Computed values

Calculations on P2Se3 in P2_1/c, no. 14 with HSE06@PBE yield a calculated band gap of 2.14 eV. Calculations on O6Si2Sn in C2, no. 5 ((001) in-plane biaxial strain of -1.5%) with HSE06@PBE yield a calculated band gap of 5.24 eV. Calculations on hcp Fe (+1.12% shear, axes [1-100] and [11-20]) with PBE yield a calculated band gap of 0.00 eV. Experiment gives unstrained Fe (Im-3m) a band gap of 0 eV (a metal, no gap). Calculations on rock-salt FLi with rSCAN yield a calculated band gap of 10.67 eV. Experiment gives FLi (Fm-3m) a band gap of 13.6 eV (direct). With GFN1-xTB (tight binding), we obtain for C3Si5 in Pm, no. 6 (uniaxial [100] strain of +2%, laterally clamped) a calculated band gap of 0.00 eV. Calculations on Al2GaIn2P5 in R3m, no. 160 ((10-10) in-plane biaxial strain of +1%) with HSE06+D3(BJ) yield a calculated band gap of 1.84 eV. Calculations on ILi in Fm-3m, no. 225 (3 GPa) with r²SCAN yield a calculated band gap of 5.01 eV. Measurements on ILi (rock salt, Fm-3m) at ambient pressure find a band gap of 6.1 eV (mostly low-temperature values). Calculations on Ba3MgNb2O9 in P-3m1 (at 7.5 GPa) with GLLB-SC yield a calculated band gap of 5.29 eV. Calculations on LuNbO4 in P2_1, no. 4 with revPBE yield a calculated band gap of 2.82 eV. Calculations on In6Se7 in P2_1/m, no. 11 ((001) in-plane biaxial strain of +1.6%) with r2SCANh (remark: doubtful) yield a calculated band gap of 0.77 eV. In experiments on unstrained In6Se7 (P21/m), the band gap is 0.77 eV (20 K, microtransmittance). Calculations on ZrTaTi6Si8 in Pmm2 (at 8 GPa) with PBEsol yield a calculated band gap of 0.00 eV. With LAK, we obtain for orthorhombic SeSn in Pnma, no. 62 (uniaxial [100] strain of +1.5%, laterally clamped) (remark: doubtful: the k-points may have missed a band edge, or a crossing of bands) a calculated band gap of 0.96 eV. When unstrained SeSn (orthorhombic, Pnma) is measured, the band gap is 0.9 eV. Calculations on Cd2MgTe4Zn in Cm, no. 8 (+4.5% shear, axes [100] and [010]) with PBE+D3(BJ) yield a calculated band gap of 1.05 eV. With r²SCAN, we obtain for CoTaW in P3m1, no. 156 (at the lattice parameters of TaWMo) a calculated band gap of 0.00 eV. With r²SCAN, we obtain for F4K2Mg in I4/mmm, no. 139 a calculated band gap of 7.48 eV. With r²SCAN, we obtain for C4NbTa2W in P-6m2, no. 187 ((0001) in-plane biaxial strain of -3%) a calculated band gap of 0.00 eV. With RPBE, we obtain for HfSeTe in P-3m1 a calculated band gap of 0.00 eV. Calculations on wurtzite AlAs in P6_3mc, no. 186 with HSE06@PBE yield a calculated band gap of 2.38 eV. As measured, AlAs (F-43m) has a band gap of 2.16 eV. Calculations on a sheet of PtZrSnSe6 with PBEsol yield a calculated band gap of 0.69 eV. Calculations on Cl6CsGeNa in F-43m, no. 216 with HSE06@PBE yield a calculated band gap of 2.80 eV. With HSE06@PBE, we obtain for an atomically thin sheet of Ga2SeTe (εxx = +2%, other strain components zero, x ∥ shortest lattice vector) a calculated band gap of 1.75 eV. Calculations on cubic perovskite O3PbTi with LDA yield a calculated band gap of 1.63 eV. With SCAN, we obtain for Sb4S3Te3 in C2/m (+2% biaxial strain in the (001) plane) a calculated band gap of 0.00 eV. Calculations on Cd3S4Zn in P3m1, no. 156 ((0001) in-plane biaxial strain of +1.2%) with HSE06@PBE yield a calculated band gap of 2.38 eV. With HSEsol, we obtain for columbite O2Ti (-1.5% biaxial (001) strain at constant perpendicular cell length) a calculated band gap of 4.14 eV. When O2Ti (Pbcn) is measured, the band gap is 3.18 eV (powder, nanostructure, valence-loss EELS and UV-VIS diffuse reflectance). With PBE+D3(BJ), we obtain for AlAs6In5 in Cm, no. 8 (under uniaxial strain of -1% in the [010] direction) (remark: doubtful: so small a gap may close between the k-points) a calculated band gap of 0.02 eV. Calculations on ScGa2AlO6 in Cm (at 5 GPa) with HSE06 yield a calculated band gap of 4.78 eV. With r²SCAN, we obtain for LiS2Ta in P6_3/mmc, no. 194 a calculated band gap of 0.36 eV. With revTPSS, we obtain for CGe2NbSi2 in P3m1, no. 156 a calculated band gap of 0.00 eV. Calculations on perovskite FeO3Ti in Pnma, no. 62 ((100) in-plane biaxial strain of +1%) with PBEsol (remark: not the ground state) yield a calculated band gap of 0.00 eV. Calculations on Au5Ca in F-43m, no. 216 ((111) in-plane biaxial strain of -3%) with vdW-DF yield a calculated band gap of 0.00 eV. When unstrained Au5Ca (AuBe5 type, F-43m) is measured, the band gap is 0 eV (a metal, no gap). With rev-vdW-DF2, we obtain for B4N3P in P-6m2, no. 187 a calculated band gap of 0.22 eV.